UCu2Si2 [P4/nmm, no. 129]
functional: r2SCAN
volume: 15.8 Å³/atom
lab value: UCu2Si2 (I4/mmm): volume = 15.75 Å³/atom (diffraction)